Task: estimate the HSEsol+SOC result for the (11-20) face of InGa3PAs3 [R3m, rhombohedral] (4.0 Å film).
Answer: calculated lowest direct bandgap 2.429 eV

Q: What does DFT-HSE06 give for the (10-11) face of BaBi2O6 [P-31m, trigonal] (3.7 Å film)?
A: The calculated lowest direct bandgap is 2.891 eV.
When bulk BaBi2O6 (P-31m) is measured, the band gap is 2.6 eV (powder, 295 K, diffuse reflectance).